First-principles data

crystal  symmetry  theory  calculated E_g [eV]  experimental value
Cs2HgTe4  I-42d  HSE06 hybrid DFT  1.58  -
BaSnP2S6  #4  HSE06 hybrid DFT  3.36  -
Ge2SeS  #11  DD-RSH-CAM with spin-orbit coupling  1.49  Ge2SeS (alloy, Pnma): band gap 1.38 eV (polarised absorption and photoreflectance)
PdPt2S6  P-31m  HSE06+D3  0.00  -
HgCr2Se4  #186  r2SCAN meta-GGA  0.28  HgCr2Se4 (Fd-3m): band gap 0.3 eV (20 K, ARPES)
PdBr2Cl  #71  HSE06 hybrid DFT  0.00  -
pyrite-type MnSe2  -  r2SCAN meta-GGA  0.77  -
Rb3Pt2Sc3S10  #12  HSE06 hybrid DFT  2.23  -
SrCd(CO3)2  #148  HSE06 hybrid DFT  5.47  -
AgSr2AuO4  #12  HSE06 hybrid DFT  2.77  -
CsRhO2  #194  r2SCAN+rVV10  1.37  -
Ruddlesden–Popper Cs2SnI4  -  HSE06 hybrid DFT  1.17  -
SnGe2S6  #43  DFT (PBE)  2.24  -
Ni2BeSi  P21  r2SCAN meta-GGA  0.00  -
monoclinic LiVO3  #15  HSE06 hybrid DFT  4.64  band gap 3.1 eV (powder, 295 K, diffuse reflectance)
NiTa2S6  #12  HSE06 hybrid DFT  0.29  -
LaScSe3  #62  r2SCANh  0.71  -
SrNb2O6  #193  HSE06 hybrid DFT  5.23  SrNb2O6 (P21/c): band gap 4.18 eV (powder, UV-vis diffuse reflectance absorption edge)
ThRu2Sn  #225  HSE06 hybrid DFT  0.00  -
Cs2NiSb2  #139  HSE06 hybrid DFT  0.38  -
YBi2O4I  #123  HSE06 hybrid DFT  2.17  -
TlLaSe4  #125  HSE06 hybrid DFT  1.39  -
CuZn2GaSe4  #82  HSE06 hybrid DFT  1.68  -
IrF5  #36  r2SCAN meta-GGA  0.83  -